{"formula": "WTa₂Ge₃Si₃", "sg": "C2", "xc": "DFT-r2SCAN", "average volume per atom [Å3/atom]": 14.9}
{"formula": "GaIn₅Sb₆", "sg": "C2", "xc": "DFT-PBEsol", "average volume per atom [Å3/atom]": 33.6}
{"formula": "Pd₁₄NbTi", "sg": "Cmmm", "xc": "DFT-HSE06", "average volume per atom [Å3/atom]": 15.0}
{"formula": "ordered Ta₂W₀.₅Mo₀.₅", "sg": "P4/mmm", "xc": "DFT-r2SCAN", "average volume per atom [Å3/atom]": 17.2}
{"formula": "TaCu₂LiSe₂S₂", "sg": "P2", "xc": "DFT-HSE06", "average volume per atom [Å3/atom]": 24.6}
{"formula": "D03 NiFe₃", "xc": "EAM (force field)", "average volume per atom [Å3/atom]": 11.7}
{"formula": "VB₃", "sg": "C2/m", "xc": "PET-OMat-S (machine-learned potential)", "average volume per atom [Å3/atom]": 7.8}
{"formula": "Ga₃AlZn₂Se₈", "sg": "R3̄m", "xc": "DFT-HSE06", "average volume per atom [Å3/atom]": 21.7}
{"formula": "Sn₂GaInSr₂Ba", "sg": "Imm2", "xc": "DFT-PBEsol", "average volume per atom [Å3/atom]": 32.9}
{"formula": "Cu₂NiCo₄Ru", "sg": "Immm", "xc": "DFT-PBEsol", "average volume per atom [Å3/atom]": 11.0}
{"formula": "GaIn₄As₂Sb₃", "sg": "I4̄m2", "xc": "PET-MAD-S 1.6 (machine-learned potential)", "average volume per atom [Å3/atom]": 31.0}
{"formula": "Pt₂Sr₂SiGe₅", "sg": "Amm2", "xc": "MACE-MPA-0 (machine-learned potential)", "average volume per atom [Å3/atom]": 20.7}
{"formula": "Sr₂AsBr", "sg": "I4₁/amd", "xc": "SevenNet-0 (machine-learned potential)", "average volume per atom [Å3/atom]": 33.1}
{"formula": "ZrTi2Co2Si3", "sg": "Cmcm", "xc": "DFT-PBEsol", "average volume per atom [Å3/atom]": 13.9}
{"formula": "FeZrH", "sg": "Pmma", "xc": "DFT-HSE06", "remark": "doubtful: the cells may be in different spin or electronic states, so their differences needn't come from the stated change", "average volume per atom [Å3/atom]": 12.3}
{"formula": "SnFe₂Zr", "sg": "Fm3̄m", "xc": "mBEEF", "average volume per atom [Å3/atom]": 14.7}
{"formula": "SnMgP", "sg": "P4/nmm", "xc": "SevenNet-0 (machine-learned potential)", "average volume per atom [Å3/atom]": 27.0}
{"formula": "Al₂Sc", "sg": "P6/mmm", "xc": "PET-OMat-S (machine-learned potential)", "average volume per atom [Å3/atom]": 18.4}
{"formula": "SnSi₂Ge₃", "sg": "C222₁", "xc": "rVV10", "average volume per atom [Å3/atom]": 25.0}
{"formula": "pyrite-type FeTe₂", "experimental value": "FeTe2 (Pnnm): volume 21.44 Å³/atom (diffraction)", "xc": "r2SCAN+rVV10", "average volume per atom [Å3/atom]": 20.3}
{"formula": "BaSnO2", "sg": "Pmmn", "xc": "DFT (LDA)", "average volume per atom [Å3/atom]": 22.5}
{"formula": "SnCdAg₂TeS₂Se", "sg": "Cm", "xc": "PET-OMat-S+D3(BJ) (machine-learned potential)", "average volume per atom [Å3/atom]": 27.0}
{"formula": "Sn₄In₃TlTi₄", "sg": "Cm", "xc": "DFT-PBEsol", "average volume per atom [Å3/atom]": 20.4}
{"formula": "Bi₂PtNi", "sg": "P3̄m1", "xc": "MACE-MPA-0 (machine-learned potential)", "average volume per atom [Å3/atom]": 21.6}
{"formula": "Al₄MoTi", "sg": "Imma", "xc": "DFT-PBEsol", "average volume per atom [Å3/atom]": 15.2}
{"formula": "PtNbSi₂", "sg": "P4/nmm", "xc": "DFT-PBEsol", "average volume per atom [Å3/atom]": 15.0}
{"formula": "Sc3Ir2Co", "sg": "P-3m1", "xc": "DFT-r2SCAN", "average volume per atom [Å3/atom]": 16.3}
{"formula": "Zn₂IrMg", "sg": "I4̄m2", "xc": "DFT-PBEsol", "average volume per atom [Å3/atom]": 14.3}
{"formula": "AlGa₂ScO₆", "sg": "C2/c", "xc": "DFT-r2SCAN", "average volume per atom [Å3/atom]": 10.8}
{"formula": "AlAgTeSe", "sg": "I2₁2₁2₁", "xc": "DFT-HSE06", "average volume per atom [Å3/atom]": 27.7}
{"formula": "In₂RhBa", "sg": "Cmcm", "xc": "PET-OMAD-S (machine-learned potential)", "average volume per atom [Å3/atom]": 25.3}
{"formula": "SnSrS₃", "sg": "R3̄", "xc": "DFT-r2SCAN", "average volume per atom [Å3/atom]": 26.0}